DFT results

Within r²SCAN, Cd5Au in P-62m, #189 is found to have a share of the equilibrium shape on {0001} of 29.1 %.
Within r²SCAN, Sn3PtBa in I4mm, #107 is found to have a net magnetic moment of 0.0 μB per atom.
The (10-10) surface of TiNbGa in P63/mmc was studied in r²SCAN, where its surface energy equals 2.4 J/m².
In experiments on SnO (P4/nmm), the density is 6.45 g/cm³ (tetragonal, 298 K) and the cohesive energy is 837.1 kJ/mol (standard enthalpy of atomisation at 298 K). α-SnO was studied in r2SCAN+rVV10, where its density equals 6.52 g/cm³, its energy above competing phases equals 39 meV/atom and its cohesive energy equals 4.58 eV/atom.
Within r2SCAN+rVV10, Ge3TeSe2 in Cmc2_1, #36 is found to have a formation energy of -0.2 eV per atom.
ordered Mg0.25Cd0.75Se in P-43m, #215 was studied in r²SCAN, where its volume equals 28 Å³ per atom.
When Bi1.5In0.5Se3 (alloy, R-3m) is measured, the band gap is 0.6 eV (film, optical). Bi3InSe6 in R3m was studied in HSE, where its theoretical least direct gap equals 0.79 eV and its theoretical band gap with spin-orbit coupling equals 0.10 eV.
Heusler AlTiCo2 (elements: metals) was studied in r²SCAN, where its energy of the cheapest swap of two unlike atoms equals 1.39 eV.
Within r²SCAN, TiLu2O5 in Cmcm, #63 is found to have a density of 7.15 g/cm³, an energy above competing phases of 64 meV/atom and a cohesive energy of 7.08 eV/atom.
Within optB86b-vdW, TiW2O8 in P-3m1 is found to have a density of 5.40 g/cm³ and an energy above competing phases of 89 meV/atom.
Within HSE, SnIn2ZnO6 in R3, #146 is found to have a theoretical least direct gap of 3.00 eV.
TiBiO3Cl in Pnma, #62 was studied in HSE, where its volume equals 16 Å³ per atom.
Within r2SCAN+rVV10, Ga4CdSb4Se in R3m, #160 is found to have a density of 5.59 g/cm³, an energy above competing phases of 7 meV/atom and a cohesive energy of 3.04 eV/atom.
Ru2ZnO6 in P4_2/mnm, #136 was studied in r²SCAN, where its theoretical band gap equals 0.3 eV.
Within r²SCAN, Zn16AgY2(0001) in R3m, #160 is found to have an adsorption energy of whole CH4 in r2SCAN of -0.21 eV.
Within r²SCAN, the (11-2) surface of Sr4Zr3TiO12 in P-1 is found to have a surface energy of 1.3 J/m².
A neutral vacant O site (Va_O) in WMn3O6 in R-3, #148 (O-rich conditions) was studied in r²SCAN, where its formation energy equals 5.0 eV.
Within r2SCAN+rVV10, Sc3Te2S2 in C2/m, #12 is found to have a shear modulus of 38 GPa and a Young's modulus of 96 GPa.
Ga3Co7 in C2/m, #12 was studied in r²SCAN, where its volume equals 12 Å³ per atom.
Ga2Au3Sr2 in Cmcm, #63 was studied in r²SCAN, where its shear modulus equals 22 GPa and its Young's modulus equals 59 GPa.
In experiments on SnSr2O4 (Cmce), the optical gap is 4.6 eV (roughly, at an unstated temperature, by optical absorption). SnSr2O4 in P4_2/ncm, #138 was studied in evGW0, where its theoretical band gap equals 5.5 eV.
Sc3Ru4Al in Pmmm was studied in r²SCAN, where its theoretical band gap equals 0.0 eV.
Within r2SCAN+rVV10, In2AsS in P4/mmm, #123 is found to have a formation energy of -0.5 eV per atom.
Within HSE, Er2SrO4 in Pnma, #62 (remark: 4f levels left out) is found to have a theoretical least direct gap of 5.33 eV.
NbRbO3 in P-1, #2 was studied in r²SCAN, where its shear modulus equals 22 GPa and its Young's modulus equals 56 GPa.
orthorhombic RhGe(101) was studied in r²SCAN, where its surface energy equals 1.6 J/m².
HfBaN2 in P4/nmm, #129 was studied in GGA-PBEsol, where its shear modulus equals 42 GPa and its Young's modulus equals 113 GPa.
hexagonal GaNiMn(10-12) was studied in r²SCAN, where its adsorption energy of O by r2SCAN equals -0.494 eV.
Cu2HgSnTe2Se2 in C2 was studied in r2SCAN+rVV10, where its volume equals 27 Å³ per atom.
Zn3Ca4Si in Pmm2, #25 was studied in r²SCAN, where its density equals 3.11 g/cm³, its energy above competing phases equals 45 meV/atom, its cohesive energy equals 2.52 eV/atom and its states at Fermi level equals 0.55 per eV per atom.
C2O2N2Br2 in P21/c was studied in r2SCAN+rVV10, where its shear modulus equals 3 GPa and its Young's modulus equals 9 GPa.
TlTcZr2(111) in Fm-3m, #225 was studied in r²SCAN, where its surface energy equals 1.3 J/m².